crystal & symmetry & case & method & remark & vacuum work function [eV] & lab value \\
\hline
AlFe$_2$W(110) slab & Fm$\bar{3}$m, cubic & 6.2 Å film & vdW-DF & not the ground state & 4.51 & - \\
HfZr & - & (11$\bar{2}$0) slab, about 8 Å thick & r2SCAN meta-GGA & - & 3.11 & - \\
Pt(001) slab & Fm$\bar{3}$m, cubic & 9.9 Å film & DFT (PBE) & - & 5.65 & Pt (Fm-3m): work function 5.65 eV (photoelectric effect and contact potential difference) \\
AsPTa(010) slab & C2/m, monoclinic & 10.0 Å film & r²SCAN+rVV10 & - & 4.77 & - \\
Ga$_2$NiPt(110) slab & P4/mmm, tetragonal & 4.2 Å film & DFT (PBEsol) & - & 4.97 & - \\
GaSe & - & neutral Ga-on-Se antisite in a sheet, 36-atom cell & r2SCAN meta-GGA & doubtful & 4.96 & - \\
Al$_3$Lu(0001) slab & P6$_3$/mmc, hexagonal & 9.2 Å film & DFT-LDA & - & 4.17 & - \\
GePdPtSi(010) slab & Pmc2$_1$, orthorhombic & 6.1 Å film & DFT (PBEsol) & - & 4.35 & - \\
BP & - & neutral B-site vacancy in a sheet, 32-atom cell & DFT-LDA & - & 5.45 & - \\
RuSi$_3$W$_2$Zr$_3$ & - & (010) slab, about 12 Å thick ({10-10} on the underlying hexagonal axes), with Pt for the outermost Si & PBEsol+SOC & - & 4.21 & - \\
Mo$_3$Se$_3$Te$_5$Zr & Pm, monoclinic & two-dimensional crystal, 1 layer & PBE+D3(BJ) & doubtful & 5.19 & - \\
δ-NTi(001) slab & - & 10.6 Å film & DFT (PBE) & - & 2.92 & NTi (Fm-3m): work function 4.7 eV \\
FePtPd2Ni2 & C2 & (100) surface, 6.5 Å film & DFT (PBE) & - & 5.06 & - \\
MoSi$_4$W(110) slab & P4/mmm, tetragonal & 6.8 Å film & DFT-LDA & - & 4.49 & - \\
AuBiNi$_2$(110) slab & Fm$\bar{3}$m, cubic & 8.9 Å film & DFT (PBEsol) & - & 4.53 & - \\
S$_6$Sn$_2$Zr & - & S-site P (next to 1 Sn and 2 Zr) in a sheet, 16.7% P & DFT (PBEsol) & doubtful & 6.04 & - \\
C40 Ge$_2$Ta(0001) slab & - & 11.4 Å film & DFT (PBE) & - & 4.34 & - \\
CoNiSi$_4$(101) slab & P4/mmm, tetragonal & 6.2 Å film & DFT (PBE) & - & 4.99 & - \\
Al$_2$PtRh(110) slab & P4/mmm, tetragonal & 4.4 Å film & DFT (PBE) & - & 4.87 & - \\
Se$_4$TaW & - & Ta-site vanadium in a sheet, 1 in 6 & r2SCAN meta-GGA & - & 5.48 & - \\
face-centered cubic Rh(311) slab & - & 11.4 Å film & DFT (PBEsol) & - & 4.96 & Rh (fcc, Fm-3m): work function 4.8 eV (photoelectric) \\
Al & Fm-3m & (111) surface, 4.7 Å film & r2SCAN meta-GGA & - & 4.17 & work function 4.23 eV (single crystal, (111) face, photoelectric threshold) \\
HfSi(10$\bar{1}$0) slab & P6$_3$/mmc, hexagonal & 13.0 Å film & DFT (PBEsol) & - & 4.55 & - \\
CoCu(100) slab & C2/m, monoclinic & 4.1 Å film & DFT (PBE) & - & 4.76 & - \\
rock-salt SbY(001) slab & Fm$\bar{3}$m, cubic & 6.1 Å film & DFT (PBEsol) & - & 3.99 & - \\
InN$_3$Sc$_2$(100) slab & P2$_1$/m, monoclinic & 16.6 Å film & DFT (PBEsol) & - & 5.20 & - \\
TiNiSi2 & Pmn21 & (100) surface, 9.5 Å film & r2SCAN meta-GGA & - & 4.36 & - \\
C54 TiSi2 & Fddd & (100) surface, 5.9 Å film & DFT (PBE) & - & 3.98 & TiSi2 (Fddd): work function 3.95 eV \\
GaSb & I-4m2 & (100) surface, 16.3 Å film & DFT (PBEsol) & - & 4.26 & GaSb (F-43m): work function 4 eV (single crystal, (100) face, p-type) \\
Co$_2$NiSi$_6$(11$\bar{2}$0) slab & P$\bar{3}$m1, trigonal & 3.8 Å film & DFT (PBEsol) & - & 4.78 & - \\
Pd & - & (10-10) film, about 14 Å thick, with Ag for the outermost Pd & PW91 & - & 4.79 & - \\
δ′-Ti2N & I41/amd & (001) surface, 8.8 Å film & PW91 & - & 3.16 & - \\